Simulation summary

Formula & Space group & System & experimental value & Functional & Result \\
\hline
C & Fd-3m & - & electron mass = 0.386 m_e (diamond, single crystal, conductivity, time-resolved cyclotron resonance) & WC & electron effective mass 0.39 m0 \\
B2 YAu & - & - & - & r2SCAN & D(E) averaged from about 0.2 eV below to about 0.2 eV above E_F 0.524 states/eV per atom; mean Fermi speed 6.925 10⁵ m/s \\
osbornite (TiN) & - & 3 GPa & TiN (Fm-3m) at ambient pressure: volume = 9.49 Å³/atom (diffraction) & PBEsol & cell volume per atom 9.2 Å³/atom \\
HfTi₃C₄ & P4/mmm & - & - & PBEsol & cell volume per atom 10.5 Å³/atom \\